Simulation summary

Task: estimate the r2SCAN+rVV10 result for a substitutional vanadium impurity at the titanium site in rhombohedral TiSe₂O₆ (R3) (sublattice concentration 1/4) (remark: doubtful: the run may have ended in a false, metastable or unconverged electronic or spin state).
Answer: calculated largest energy gap near the Fermi level 1.302 eV and calculated E_gap (HOMO-LUMO) 0.000 eV

Q: What does MACE-MPA-0+D3(BJ) (machine-learned potential) give for triclinic Ag₄Na₂SrK₅As₄ (P1) (dopants on nearby sites)?
A: The pair interaction energy E_int (negative values indicate attraction) is -0.058 eV.

Task: estimate the DFT-HSE06 result for hexagonal CoPdGe (P6̄2m) (remark: not the ground state).
Answer: DOS near E_F (about ±0.4 eV) 0.298 states/eV per atom, spin polarization near the Fermi level 2.15 % and maximum atom-resolved spin moment 1.956 μB

Task: estimate the MN12-SX result for monoclinic ZrTe₂S (P2₁/m).
Answer: calculated energy gap 0.0 eV

Q: What does DFT-PBEsol give for triclinic Ta₂Cu₃O₈ (P1̄) (remark: not the ground state)?
A: The polycrystalline Poisson's ratio ν (Hill average) is 0.311, the polycrystalline longitudinal sound velocity is 4.935 km s⁻¹, the polycrystalline shear wave velocity is 2.585 km s⁻¹ and the elastic Debye temperature θ_D is 381.5 K.

Task: estimate the PET-OMat-S+D3(BJ) (machine-learned potential) result for neutral Pt_Hf (next to 6 S) in trigonal PtHf₂S₄Se₂ (P3m1) (pure-element reservoirs, 36-atom supercell).
Answer: energy of formation 4.6 eV

Task: estimate the DFT-PBEsol result for neutral Va_In (next to 4 Sb) in orthorhombic Ga₃In₃PSb₅ (Pmm2) (pure-element reservoirs, 24-atom supercell) (remark: doubtful).
Answer: energy of formation 1.9 eV

Task: estimate the DFT (LDA) result for the (11-20) surface of YNi4GaAl2 (R-3m) (4.0 Å film).
Answer: DOS near E_F (about ±0.2 eV) 0.731 states/eV per atom

Task: estimate the DFT-PBEsol result for a (100) film of Nb2In5 (about 10 Å thick, with Zn for the outermost In).
Answer: DOS near E_F (about ±0.2 eV) 0.818 states/eV per atom

Task: estimate the DFT-r2SCAN result for Pt_Ni (site 1 of 2) in monoclinic Ni₄Co₂Hf₃Si₆ (C2/m) (sublattice concentration 1/12).
Answer: cell parameter a 10.38 Å, length of lattice vector b 3.729 Å, cell parameter along the c axis 11.19 Å, average distance from the dopant site to its 4 nearest neighbors 2.350 Å and change in cell volume per atom 1.088 %

Task: estimate the HISS result for CaCuSn (P4/nmm).
Answer: DOS near E_F (about ±0.4 eV) 0.376 states/eV per atom

Q: What does DFT-r2SCAN give for rhombohedral Ag₂AuSr (R3m)?
A: The cell parameter a is 4.709 Å, the cell parameter along the c axis is 15.38 Å, the theoretical density is 8.438 g/cm3, the mean NN distance is 2.877 Å and the min. internuclear distance is 2.778 Å.

Task: estimate the WC result for orthorhombic SnNiMg₁₄ (Amm2).
Answer: DOS near E_F (about ±0.4 eV) 0.404 states/eV per atom

Measurements on Bi2Te1.5S1.5 (alloy, R-3m) find a band gap of 0.2 eV (ARPES at 10-80 K).
Task: estimate the HSE06+D3(BJ) result for Bi4S3Te3 (Cm).
Answer: calculated energy gap 0.6 eV

Task: estimate the MS0 result for neutral Oᵢ in rhombohedral V₈Ti₅ (R3̄m) (52-atom host supercell, Ti-rich regime) (remark: doubtful: it includes the strain energy of another functional's geometry).
Answer: energy of formation -5.2 eV

Q: What does PET-OMat-S (machine-learned potential) give for monoclinic HfTl₂Cl₄I₂ (C2/m)?
A: The formation energy from the elements is -1.5 eV per atom.

Q: What does DFT-r2SCAN give for a neutral Pt vacancy (7-fold site) in La3Rh2Pt7 (C2/m) (36-atom cell)?
A: The average outward breathing displacement of the defect's nearest neighbours is -0.075 Å and the max. displacement of host atoms is 0.246 Å.

Q: What does HISS give for hexagonal Co₂La (112̄0) (P6/mmm) (t_film = 7.8 Å)?
A: The calculated energy gap is 0.0 eV.

Task: estimate the DFT-r2SCAN result for monoclinic Sn₄CuAu₂ (110) (C2/m) (t_film = 11.6 Å).
Answer: E_surf 0.7 J/m²

Q: What does r2SCAN+SOC give for neutral Va_Sn in rhombohedral SnAu₂Mg₄ (R3̄m) (28-atom simulation cell)?
A: The DOS near E_F (about ±0.4 eV) is 0.337 states/eV per atom.

Q: What does r2SCAN+SOC give for Pb substituting for In in In2S2Se (C2/c) (1 in 12) (remark: doubtful: it includes the strain energy of another functional's geometry)?
A: The substitutional energy is 1.6 eV.

Q: What does DFT-r2SCAN give for monoclinic Pd₇Fe₅ (100) (C2/m) (t_film = 6.6 Å)?
A: The DOS near E_F (about ±0.2 eV) is 0.804 states/eV per atom, the spin polarization near the Fermi level is -63.88 % and the maximum atom-resolved spin moment is 3.477 μB.

Task: estimate the SevenNet-l3i5 (machine-learned potential) result for tetragonal Al₃Co₂Nb (P4/mmm).
Answer: B_0 164 GPa

Q: What does DFT-r2SCAN give for monoclinic Zn₂Pt₂La (P2/m)?
A: The cell parameter a is 4.147 Å, the length of lattice vector b is 4.166 Å and the cell parameter along the c axis is 5.668 Å.

Task: estimate the B1WC result for a neutral Be vacancy (site 1 of 3) in Be3CdZn3S7 (R3m) (42-atom cell) (remark: doubtful: the moment doesn't fit the electron count, so bands are partly filled on this k-mesh).
Answer: calculated largest energy gap near the Fermi level 2.061 eV, calculated E_gap (HOMO-LUMO) 0.000 eV, net magnetic moment of the simulation cell (spin only) 1 μB and maximum atom-resolved spin moment 0.233 μB

Q: What does SevenNet-l3i5 (machine-learned potential) give for trigonal Ru₃Nb₂Ti (112̄0) (P3̄m1) (t_film = 4.4 Å)?
A: The E_surf is 1.7 J/m².

Task: estimate the DFT-r2SCAN result for neutral Hᵢ in hexagonal HgCd₂S₃ (P6₃mc) (36-atom simulation cell).
Answer: max. displacement of host atoms 0.706 Å

Task: estimate the HSEsol result for hexagonal ordered Hf₂Se₀.₅S₀.₅ (P6̄m2).
Answer: DOS near E_F (about ±0.4 eV) 0.367 states/eV per atom

Q: What does DFT-PBEsol give for hexagonal Fe₆MnGe₆ (P6/mmm)?
A: The cell parameter a is 4.932 Å, the cell parameter along the c axis is 7.881 Å, the theoretical density is 8.260 g/cm3, the mean NN distance is 2.462 Å and the min. internuclear distance is 2.423 Å.

Q: What does DFT-HSE06 give for monoclinic Ag₂SrTe₂ (010) (C2/c) (t_film = 8.8 Å)?
A: The calculated energy gap is 1.9 eV.

Task: estimate the DFT-PBEsol result for ZrMn6AlIn4Sn (P-6m2).
Answer: DOS near E_F (about ±0.4 eV) 1.007 states/eV per atom, spin polarization near the Fermi level -5.59 %, maximum atom-resolved spin moment 2.294 μB and mixing energy relative to ZrMn₆AlSn₅ and ZrMn₆AlIn₅ in the P6̄m2 structure 17.24 meV atom⁻¹

Task: estimate the MS-B86bl result for neutral Va_Pt in orthorhombic Al₃Pt (Cmcm) (32-atom simulation cell).
Answer: DOS near E_F (about ±0.4 eV) 0.287 states/eV per atom